| compound | space group | system | functional | remark | result | experiment |
|---|---|---|---|---|---|---|
| yttrium scandium gallium oxide (YScGa2O6) | P21/c, No. 14 | - | PBEsol | - | lattice constant a 5.306 Å; lattice constant b 5.292 Å; lattice constant c 9.730 Å; density 5.273 g/cm³; mean distance to the nearest neighbour 1.912 Å; β of the conventional cell 121.6 ° | - |
| ReWS3Se | P3m1, No. 156 | - | PBE | - | density of states within about 0.2 eV of the Fermi level 0.462 states/eV per atom; spin polarisation near the Fermi level 19.32 %; largest spin moment on one atom 0.446 μB | - |
| GaS | - | sheet | PBEsol+D3(BJ) | - | calculated band gap 2.69 eV | - |
| wurtzite ZnS | P63mc, No. 186 | initial structure: wurtzite | PBEsol | - | volume 19.2 Å³/atom | volume = 19.81 Å³/atom (diffraction) |
| ordered Ta0.75Nb0.25S2 | Pmm2, No. 25 | (010) in-plane biaxial strain of +1% | PBEsol | doubtful | density of states within about 0.4 eV of the Fermi level 0.631 states/eV per atom | - |
| ordered In0.5Al0.5Sb | I-42d, No. 122 | (001) in-plane biaxial strain of +1% | PBEsol | without LO-TO splitting | highest zone-center phonon 304 cm-1 | - |
| strontium magnesium niobium oxide (Sr3MgNb2O9) | P-3m1, No. 164 | under uniaxial strain of -0.5% in the [11-20] direction | WC | doubtful: it includes the strain energy of another functional's geometry | energy relative to the unstrained cell -0.485 meV/atom | - |
| yttrium vanadium iron germanide (Y9V8Fe2Ge10) | Immm, No. 71 | - | PBE | - | volume 18.8 Å³/atom | - |
| Ti-Nb-Co compound Ti3NbCo8 | P-4m2, No. 115 | under uniaxial strain of -1% in the [110] direction | PBE | - | density of states within about 0.4 eV of the Fermi level 1.406 states/eV per atom | - |
| yttrium scandium aluminum nitride (YScAlN3) | Imm2, No. 44 | - | r2SCAN | - | calculated smallest direct gap 1.538 eV | - |
| bismuth nickel oxide (BiNiO3) | P4mm, No. 99 | - | MACE-MPA-0 (machine-learned potential) | - | volume 12.2 Å³/atom | - |
| vanadium tantalum telluride (VTaTe4) | P2/m, No. 10 | - | PET-OMat-S (machine-learned potential) | doubtful: it relaxed to a cell whose proportions differ from the given one's by over 8%; without LO-TO splitting | highest zone-center phonon 262 cm-1 | - |
| Mo3TiSe3Te5 | P3m1, No. 156 | - | LDA | - | density of states within about 0.4 eV of the Fermi level 0.296 states/eV per atom | - |
| cadmium indium gallium selenide (CdInGaSe4) | I-4, No. 82 | (110) in-plane biaxial strain of -3% | PET-OMat-S (machine-learned potential) | - | energy relative to the unstrained cell 10.75 meV/atom; mean in-plane stress, positive in tension -2.153 GPa | - |
| GaAlNP | P3m1 | - | r2SCAN+rVV10 | - | volume 15.4 Å³/atom | - |
| Ba2TiNbO6 | P4/mmm | -1% uniaxial strain along [100] | SevenNet-0 (machine-learned potential) | - | energy relative to the unstrained cell 0.946 meV/atom; uniaxial stress, positive in tension -2.213 GPa | - |
| Y2Sc3AlN6 | P3m1 | - | PBEsol | - | formation energy -1.80 eV/atom | - |
| tantalum oxide (Ta2O5) | Cm, No. 8 | - | r2SCAN | - | volume 12.9 Å³/atom | Ta2O5 (Pmmm): volume = 12.73 Å³/atom (diffraction) |
| galena (PbS) | Fm-3m | +0.75% uniaxial strain along [001] | PBE | without LO-TO splitting | highest zone-center phonon 58 cm-1 | unstrained PbS (Fm-3m): highest zone-centre phonon = 65.04 cm⁻¹ (300 K, zone-centre TO phonon) |
| zirconium niobium titanium silicide (Zr3NbTi4Si8) | Pmm2, No. 25 | (001) in-plane biaxial strain of -1.6% | PBEsol | - | density of states within about 0.4 eV of the Fermi level 0.582 states/eV per atom | - |
| A15 V3Si | - | - | r2SCAN | doubtful: it includes the strain energy of another functional's geometry | formation energy -0.50 eV/atom | formation enthalpy = -36 kcal/mol (298 K) |
| WC-type TaAs | - | (0001) in-plane biaxial strain of -3% | rSCAN | - | density of states within about 0.2 eV of the Fermi level 0.100 states/eV per atom; energy relative to the unstrained cell 27.00 meV/atom; mean in-plane stress, positive in tension -8.542 GPa | - |
| manganese gallium selenide (MnGa2Se4) | I-42m, No. 121 | - | PBEsol | not the ground state | largest spin moment on one atom 4.144 μB | MnGa2Se4 (I-4): ordered moment = 4.8 μB (for Mn, neutron powder diffraction at 4.2 and 3 K) |
| bismuth sulfide (Bi2S3) | - | freestanding sheet, +3% uniaxial strain along the shortest lattice vector | HSE06@PBE | - | ionization potential 6.88 eV | - |